Computed values

| formula | space group | case | theory | remark | result | experiment |
|---|---|---|---|---|---|---|
| CsHf2Te4 (001) | P2/m, No. 10 | - | r2SCAN+rVV10 | - | γ_surf 0.25 J m-2 | - |
| ordered InAs0.75P0.25 | Pmm2, No. 25 | - | HSE06 | - | calculated direct gap E_g^dir 0.64 eV; calculated SOC-corrected band gap 0.54 eV | - |
| Ca3LaH9 | P3m1, No. 156 | - | r2SCAN | - | formation energy per atom -0.66 eV atom⁻¹ | - |
| Ca2ZnHfO5 | Pnma | - | r2SCAN | - | incompressibility 128 GPa | - |
| Ca3AlAs3 | Pnma | - | r2SCAN | - | atomic volume 24.6 Å^3/atom | - |
| YIrO3 | R-3, No. 148 | - | HSE06 | - | magnetic moment per atom 0.00 Bohr magnetons per atom | - |
| CaZn2As2 | P-3m1, No. 164 | - | HSE06 | - | calculated electronic band gap 1.30 eV | - |
| Pt3Cu4Be16Ge | I-42m, No. 121 | - | r2SCAN | - | atomic volume 9.4 Å^3/atom | - |
| PdGaF7 | P-1, No. 2 | - | an optimally tuned hybrid (PBE-based, with a spin-orbit correction) | - | calculated lowest direct band gap minus fundamental band gap from the optimally tuned hybrid 0.10 eV | - |
| V3O4 | I41md | (001) surface, on: cation | r2SCAN+U | - | E_ad of CO on a metal(loid) cation -0.99 eV; E_ad of H2O on a metal(loid) cation -0.84 eV; E_ads(CO) − E_ads(H2O) on a metal or metalloid ion -0.16 eV | - |
| ScAl2Ge2 (0001) | P-3m1, No. 164 | - | r2SCAN | - | γ_surf 0.85 J m-2 | - |
| chalcopyrite BeSiAs2 | - | H_i defect | the study of a defect in HSE06 (with r2SCAN's lattice and size correction) | - | HSE06 donor charge transition level below the conduction band minimum 0.75 eV; HSE06 defect acceptor level above the VBM 0.90 eV; deepest defect transition level measured from the nearer of the VBM and CBM (HSE06) 0.75 eV; HSE06 formation energy of H_i⁺ at the VBM (H2 gas reference) 1.30 eV | - |
| Al3VO6 | P21/m | - | r2SCAN+U | - | largest atom-resolved magnetic moment 1.48 μB; magnetization 0.00 T; FM stabilisation energy against the most favourable competing order -15 meV per magnetic atom | - |
| 2H-NbTe2 | P63/mmc | no spin | r2SCAN+rVV10 | - | calculated density 7.02 g/cc; crystal binding energy relative to isolated atoms 4.45 eV atom⁻¹; DOS at the Fermi level 1.108 per eV per atom | NbTe2 (C2/m): density 7.62 g/cm³ |
| gamma-In2Se3 | P61 | (11-20) surface | r2SCAN+rVV10 | a learned potential puts a cut that couldn't be used 0.11 J/m² lower | electron affinity E_ea calculated with a semilocal XC functional 4.53 eV; semilocal IP 6.06 eV | In2Se3 (α): electron affinity 3.6 eV (nanostructure, 57 nm thick nanosheet) |
| cubic copper oxyselenite | - | - | r2SCAN+U | - | magnetic moment per atom 0.14 Bohr magnetons per atom | net moment 0.143 μB/atom (at 2 K, by SQUID magnetometry, on a single crystal) |